Calculated properties

orthorhombic RuNbO4 in Cmmm, +1.2% isotropic strain within the (001) plane
functional: DFT (PBE)
unit cell dimension a: 6.778 Å
b lattice parameter: 6.815 Å
unit-cell parameter c: 3.016 Å
density: 6.150 g/cc
average nearest-neighbor distance ⟨dNN⟩: 2.022 Å
minimum first-shell coordination distance d_min of Ru: 2.036 Å

InAlP2 in P-4m2, +0.5% uniaxial strain along [001]
functional: DFT (PBEsol)
unit cell dimension a: 4.001 Å
unit-cell parameter c: 5.693 Å
density: 3.712 g/cc
average nearest-neighbor distance ⟨dNN⟩: 2.422 Å
minimum first-shell coordination distance d_min of Al: 2.386 Å
longest center-to-vertex distance in the Al coordination polyhedron: 2.386 Å

hexagonal IrNiGe in P6_3/mmc
functional: DFT (PBEsol)
unit cell dimension a: 4.169 Å
unit-cell parameter c: 5.262 Å
density: 13.56 g/cc
average nearest-neighbor distance ⟨dNN⟩: 2.482 Å

rhombohedral HgZnS2 in R3m, P = 4 GPa
functional: DFT (PBE)
unit cell dimension a: 3.937 Å
unit-cell parameter c: 19.70 Å
density: 6.219 g/cc
average nearest-neighbor distance ⟨dNN⟩: 2.369 Å
minimum first-shell coordination distance d_min of Zn: 2.300 Å
longest center-to-vertex distance in the Zn coordination polyhedron: 2.372 Å

Hf2ZrTiO8 in Pmm2, at 4.5 GPa
functional: DFT (PBEsol)
unit cell dimension a: 3.507 Å
b lattice parameter: 7.016 Å
unit-cell parameter c: 5.091 Å
density: 8.273 g/cc
average nearest-neighbor distance ⟨dNN⟩: 2.003 Å

hexagonal B3N2P in P-6m2
functional: r²SCAN+rVV10
unit cell dimension a: 2.785 Å
unit-cell parameter c: 20.37 Å
density: 2.219 g/cc
average nearest-neighbor distance ⟨dNN⟩: 1.608 Å

orthorhombic Ca2Fe3Ge2 in Pmma
functional: DFT (PBE)
unit cell dimension a: 8.941 Å
b lattice parameter: 4.011 Å
unit-cell parameter c: 7.371 Å

tetragonal V2OsB2 in P4/mnc
functional: DFT (PBE)
unit cell dimension a: 5.695 Å
unit-cell parameter c: 6.321 Å

Ag2NiSn in P4/nmm, -3% biaxial strain in the (001) plane
functional: DFT (PBEsol)
unit cell dimension a: 4.064 Å
unit-cell parameter c: 7.753 Å
density: 10.20 g/cc
average nearest-neighbor distance ⟨dNN⟩: 2.696 Å
minimum first-shell coordination distance d_min of Ag: 2.714 Å
longest center-to-vertex distance in the Ag coordination polyhedron: 3.419 Å

MnNbO2S2 in Pm, at 8 GPa
functional: DFT (PBEsol)
unit cell dimension a: 5.004 Å
b lattice parameter: 3.032 Å
unit-cell parameter c: 5.180 Å
density: 5.154 g/cc
average nearest-neighbor distance ⟨dNN⟩: 2.016 Å
average Nb-site bond length (3 nearest neighbors): 1.981 Å

Cd2ZnSTe2 in Imm2
functional: DFT-LDA
unit cell dimension a: 4.234 Å
b lattice parameter: 4.294 Å
unit-cell parameter c: 18.07 Å
density: 5.839 g/cc
average nearest-neighbor distance ⟨dNN⟩: 2.559 Å
minimum first-shell coordination distance d_min of Cd: 2.528 Å

tetragonal HfTa2Nb2N5 in I4mm, +1.6% isotropic strain within the (001) plane
functional: DFT (PBEsol)
unit cell dimension a: 3.146 Å
unit-cell parameter c: 22.14 Å
density: 12.06 g/cc
average nearest-neighbor distance ⟨dNN⟩: 2.185 Å
minimum first-shell coordination distance d_min of Nb: 2.190 Å
longest center-to-vertex distance in the Nb coordination polyhedron: 2.338 Å

GaGeSiO6 in P2, +1.5% biaxial strain in the (010) plane
functional: DFT-LDA
unit cell dimension a: 5.318 Å
b lattice parameter: 5.796 Å
unit-cell parameter c: 5.366 Å
density: 3.039 g/cc
average nearest-neighbor distance ⟨dNN⟩: 1.666 Å
minimum first-shell coordination distance d_min of Si: 1.604 Å

monoclinic PtNi4Zn5 in C2/m, uniaxial strain ∥ [100]: +3%
functional: DFT (PBEsol)
unit cell dimension a: 7.890 Å
b lattice parameter: 3.741 Å
unit-cell parameter c: 8.275 Å
density: 10.33 g/cc
average nearest-neighbor distance ⟨dNN⟩: 2.483 Å
minimum first-shell coordination distance d_min of Ni: 2.459 Å

orthorhombic GeSi2O6 in C222, -0.5% isotropic strain within the (001) plane
functional: DFT (PBE)
unit cell dimension a: 5.142 Å
b lattice parameter: 9.059 Å
unit-cell parameter c: 5.733 Å
density: 2.796 g/cc
average nearest-neighbor distance ⟨dNN⟩: 1.636 Å
minimum first-shell coordination distance d_min of O: 1.619 Å

monoclinic La4CuAlO8 in C2/m, -2.4% isotropic strain within the (010) plane
functional: DFT (PBEsol)
unit cell dimension a: 12.19 Å
b lattice parameter: 5.467 Å
unit-cell parameter c: 5.468 Å
density: 7.057 g/cc
average nearest-neighbor distance ⟨dNN⟩: 2.066 Å
minimum first-shell coordination distance d_min of Al: 1.826 Å

alpha-magnesium antimonide, uniaxial strain ∥ [0001]: -0.8%
functional: DFT (PBEsol)
unit cell dimension a: 4.563 Å
unit-cell parameter c: 7.123 Å
density: 4.091 g/cc
average nearest-neighbor distance ⟨dNN⟩: 2.876 Å
minimum first-shell coordination distance d_min of Sb: 2.826 Å
longest center-to-vertex distance in the Sb coordination polyhedron: 3.077 Å
lab value: unstrained Mg3Sb2 (La2O3 type, P-3m1): a = 4.582, c = 7.243 Å (alpha form); unstrained Mg3Sb2 (hexagonal, P-3m1): density = 3.99 g/cm³ (298 K)

15R-zinc sulfide in R3m
functional: DFT (PBE)
unit cell dimension a: 3.849 Å
unit-cell parameter c: 47.22 Å
density: 4.007 g/cc
average nearest-neighbor distance ⟨dNN⟩: 2.357 Å
minimum nearest-neighbour distance for Zn: 2.357 Å
lab value: a = 3.82, c = 46.8 Å (15R, hexagonal axes); ZnS (phase not stated): density = 4.079 g/cm³ (300 K)

monoclinic HfTi3Si2Ge2 in Pm, -1.5% isotropic strain within the (001) plane
functional: r2SCAN meta-GGA
unit cell dimension a: 5.030 Å
b lattice parameter: 3.659 Å
unit-cell parameter c: 6.809 Å
density: 6.936 g/cc
average nearest-neighbor distance ⟨dNN⟩: 2.522 Å
minimum first-shell coordination distance d_min of Ge: 2.548 Å

orthorhombic GaCl2 (gallium dichloride) in Pnna
functional: DFT (PBEsol)
unit cell dimension a: 7.080 Å
b lattice parameter: 9.462 Å
unit-cell parameter c: 9.496 Å
density: 2.937 g/cc
average nearest-neighbor distance ⟨dNN⟩: 2.332 Å
minimum first-shell coordination distance d_min of Cl: 2.190 Å
lab value: a = 7.223, b = 9.721, c = 9.542 Å (diffraction, on the paper's own axes), density = 2.74 g/cm³ (orthorhombic, 298 K)

monoclinic NdTaO4 (neodymium tantalate) in P2/c, -1% isotropic strain within the (010) plane
functional: DFT (PBEsol)
unit cell dimension a: 5.156 Å
b lattice parameter: 5.634 Å
unit-cell parameter c: 5.330 Å
density: 8.413 g/cc
average nearest-neighbor distance ⟨dNN⟩: 1.990 Å
minimum first-shell coordination distance d_min of Ta: 1.882 Å
lab value: NdTaO4 (P2/c): a = 5.244, b = 5.597, c = 5.428 Å (X-ray diffraction, on the paper's own axes)

rhombohedral Sc2In2GaN5 in R3m, -0.5% isotropic strain within the (0001) plane
functional: DFT (PBEsol)
unit cell dimension a: 3.173 Å
unit-cell parameter c: 38.83 Å
density: 6.760 g/cc
average nearest-neighbor distance ⟨dNN⟩: 2.226 Å
minimum first-shell coordination distance d_min of N: 2.168 Å
longest center-to-vertex distance in the N coordination polyhedron: 2.312 Å

hexagonal Dy3CoAlS7 in P6_3
functional: DFT (PBE)
unit cell dimension a: 9.511 Å
unit-cell parameter c: 6.157 Å

trigonal Ca2GdAu14Sb in P3m1
functional: PBE+U
unit cell dimension a: 5.557 Å
unit-cell parameter c: 13.87 Å

orthorhombic ZrNbN2 in Imma
functional: r2SCAN meta-GGA
unit cell dimension a: 6.369 Å
b lattice parameter: 8.993 Å
unit-cell parameter c: 6.354 Å
density: 7.744 g/cc
average nearest-neighbor distance ⟨dNN⟩: 2.243 Å

alpha-zirconium monosilicide, +1.5% isotropic strain within the (010) plane
functional: DFT (PBE)
unit cell dimension a: 7.123 Å
b lattice parameter: 3.760 Å
unit-cell parameter c: 5.402 Å
density: 5.477 g/cc
average nearest-neighbor distance ⟨dNN⟩: 2.614 Å
minimum first-shell coordination distance d_min of Si: 2.477 Å
lab value: ZrSi (Pnma): a = 6.968, b = 3.778, c = 5.291 Å (diffraction, on the paper's own axes); unstrained ZrSi (B27 orthorhombic, Pnma): density = 5.56 g/cm³

CoNiGeSi in P21, -1.5% biaxial strain in the (010) plane
functional: DFT (PBEsol)
unit cell dimension a: 4.444 Å
b lattice parameter: 4.607 Å
unit-cell parameter c: 4.456 Å
density: 7.947 g/cc
average nearest-neighbor distance ⟨dNN⟩: 2.330 Å
minimum first-shell coordination distance d_min of Si: 2.303 Å

trigonal Cd3ZnSe2Te2 in P3m1, uniaxial strain ∥ [0001]: -4.5%
functional: DFT (PBE)
unit cell dimension a: 4.514 Å
unit-cell parameter c: 13.98 Å
density: 5.491 g/cc
average nearest-neighbor distance ⟨dNN⟩: 2.659 Å
minimum first-shell coordination distance d_min of Zn: 2.449 Å
longest center-to-vertex distance in the Zn coordination polyhedron: 2.663 Å

monoclinic Ba2DyCoO5 in P2_1
functional: PBE+U
unit cell dimension a: 7.311 Å
b lattice parameter: 6.172 Å
unit-cell parameter c: 7.436 Å
β (conventional cell): 114.8 °

rhombohedral TaMoC2 in R-3m
functional: DFT (PBEsol)
unit cell dimension a: 3.107 Å
unit-cell parameter c: 15.14 Å
density: 11.84 g/cc
average nearest-neighbor distance ⟨dNN⟩: 2.192 Å
minimum first-shell coordination distance d_min of Ta: 2.196 Å
longest center-to-vertex distance in the Ta coordination polyhedron: 2.196 Å

orthorhombic Ti2HfMoSi4 in Pmm2
functional: r2SCAN meta-GGA
unit cell dimension a: 3.562 Å
b lattice parameter: 7.403 Å
unit-cell parameter c: 4.697 Å
density: 6.469 g/cc
average nearest-neighbor distance ⟨dNN⟩: 2.566 Å

Pt7NiGe3Si5 in Pm, +1.2% biaxial strain in the (001) plane
functional: DFT (PBEsol)
unit cell dimension a: 5.631 Å
b lattice parameter: 3.646 Å
unit-cell parameter c: 11.84 Å
density: 12.17 g/cc
average nearest-neighbor distance ⟨dNN⟩: 2.418 Å
minimum first-shell coordination distance d_min of Pt: 2.400 Å